Computed values

hexagonal S1 Sn1 (P63mc), in the unit cell of PbS by rev-vdW-DF2 -> mean distance to the nearest neighbour 2.764 Å, mean distance from the Sn site to its 3 nearest neighbours 2.764 Å
Cu2InGaO4 (P-3m1), +1.5% uniaxial strain along [0001], other dimensions held by GGA-PBEsol -> theoretical smallest direct gap 0.858 eV
hexagonal Co1 Cu6 Pt1 (P-6m2) by DFT-LDA -> net magnetic moment 0.17 μB per atom
Ta3V3B8 (Cm), -2.4% biaxial strain in the (001) plane by r²SCAN -> theoretical band gap 0.00 eV
Ge5Si (P3m1), -1% biaxial strain in the (0001) plane by GGA-PBEsol -> volume 22.1 Å³ per atom
orthorhombic Ag2 S1 (Cmcm), biaxial ε_∥ = +2.4%, (100) plane by GGA-PBEsol (remark: doubtful) -> mean electronic relative permittivity 9.806, long-wavelength refractive index (mean over directions) 3.131 [expt.: unstrained Ag2 S1 (P21/c): refractive index 3.55 (at 589 nm, only one index listed)]
CoNi3Si8 (Pmmm), +2% biaxial strain in the (001) plane by PET-MAD-S 1.6 (machine-learned potential) -> volume 13.1 Å³ per atom
Se4 Sn1 V1, sheet, -1% in-plane uniaxial strain perpendicular to the shortest lattice vector by GGA-PBEsol (remark: doubtful) -> net magnetic moment 0.14 μB per atom
CuAu-ordered In0.5Ga0.5P (P-4m2), biaxial ε_∥ = -1%, (001) plane by GGA-PBE (remark: without LO-TO splitting) -> highest zone-center phonon frequency 332 cm⁻¹ [expt.: unstrained In0.5Ga0.5P (alloy, F-43m): highest zone-centre phonon 372 cm⁻¹ (infrared transmission)]
rhombohedral Co3 Mn2 S2 (R-3m) by PET-OMat-S (machine-learned potential) -> volume 13.8 Å³ per atom
monoclinic ordered NbAs0.25P0.75 (C2), biaxial ε_∥ = -1%, (001) plane by DFT-LDA -> energy relative to the unstrained cell 4.991 meV/atom, mean in-plane stress, positive in tension -4.907 GPa
monoclinic Al1 In1 N3 Sc1 (P21) by GGA-PBEsol -> lowest optical phonon at the zone centre (negative if imaginary) 122.2 cm⁻¹
CrZn3As2Cl2 (Cmm2), +2.25% shear strain between [010] and [001] by PW91 -> net magnetic moment 0.50 μB per atom
4H-Si (P63/mmc), (11-20)-plane biaxial strain: +3%, cell clamped out of plane by PBE0 -> theoretical band gap 1.70 eV [expt.: unstrained Si (crystalline, Fd-3m): band gap 1.1 eV]
monoclinic Cu3 In2 O6 Sc1 (C2/m), biaxial ε_∥ = +0.8%, (001) plane by WC (remark: doubtful) -> hole mass (harmonic mean over directions) 2.916 m_e
Ag4TeO5 (P-1), -1% biaxial strain in the (010) plane by SevenNet-l3i5 (machine-learned potential) -> volume 14.8 Å³ per atom